When a thin (100)-oriented layer of K<sub>2</sub>NaScF<sub>6</sub> (about 12 Å thick, with Cl for the outermost F) is calculated with LDA, the conduction band minimum below the vacuum level is 3.61 eV.
We ran HSE06 on Ga<sub>As</sub><sup>×</sup> (site 2 of 4) in InGa<sub>5</sub>P<sub>2</sub>As<sub>4</sub> in #8 (36-atom cell) (remark: doubtful) and found that its net magnetic moment of the simulation cell (spin only) is 0.000 μB.
We ran HSE06 on the (100) face of HfNbPd in #129 (8.5 Å film) (remark: doubtful: it includes the strain energy of another functional's geometry) and found that its surface formation energy is 2.19 J m-2.
When ZrO<sub>2</sub> (zirconia) in #125 is calculated with PBEsol, the atomic volume is 11.0 Å³/atom. Experiment gives ZrO2 (P21/c) a volume of 11.73 Å³/atom (298 K, diffraction).
We ran LDA on Zn<sub>Cu</sub><sup>×</sup> (site 2 of 3) in Ca<sub>2</sub>Cu<sub>4</sub>ZnGe<sub>3</sub> in #115 (30-atom cell) and found that its mean density of states in a window of roughly ±0.4 eV centred on E<sub>F</sub> is 0.388 states/eV per atom.
We ran PBEsol on the (110) face of In<sub>2</sub>SeS in #31 (7.6 Å film) and found that its IP is 5.60 eV.
When Ba<sub>i</sub><sup>×</sup> in Ba<sub>5</sub>Al<sub>6</sub> in #187 (33-atom cell, Al-rich) is calculated with r2SCAN, the formation energy E<sub>f</sub> is 2.32 eV.
We ran HISS on Ta16Nb4C15S in Cm and found that its mean density of states in a window of roughly ±0.4 eV centred on E<sub>F</sub> is 0.267 states/eV per atom.
When a neutral Pt vacancy in Rh2PtSn in P4/mmm (32-atom cell) is calculated with r²SCAN+SOC, the mean density of states in a window of roughly ±0.4 eV centred on E<sub>F</sub> is 0.829 states/eV per atom.
When AlIn<sub>2</sub>GaTeSeS<sub>2</sub> in #6 is calculated with LDA, the heat of formation is -0.51 eV/atom.
When Ag<sub>La</sub><sup>×</sup> in SrLaAgSe<sub>3</sub> in #12 (36-atom cell) is calculated with MVS, the calculated max. energy gap near E<sub>F</sub> is 1.352 eV and the calculated energy gap between occupied and unoccupied states is 0.000 eV.
We ran r²SCAN+SOC on the (11-20) face of Ir<sub>3</sub>Si<sub>2</sub> in #164 (4.0 Å film) and found that its mean density of states in a window of roughly ±0.2 eV centred on E<sub>F</sub> is 0.909 states/eV per atom.
When Ti<sub>2</sub>MoAu in #123 is calculated with PBEsol, the Debye temperature Θ<sub>D</sub> from the average sound velocity is 290.3 K.
When the (100) face of Rb<sub>2</sub>NaZrOF<sub>5</sub> in #107 (6.1 Å film) is calculated with SevenNet-l3i5+D3(BJ) (machine-learned potential), the surface formation energy is 0.46 J m-2.
When V<sub>Cu</sub><sup>×</sup> in Zr<sub>4</sub>CuP in #124 (24-atom cell) is calculated with LDA, the mean density of states in a window of roughly ±0.4 eV centred on E<sub>F</sub> is 0.944 states/eV per atom.
When In substituting for Zn in Hf3ZnO in Cmcm (1 in 6) is calculated with HSE06, the mean density of states in a window of roughly ±0.4 eV centred on E<sub>F</sub> is 0.392 states/eV per atom.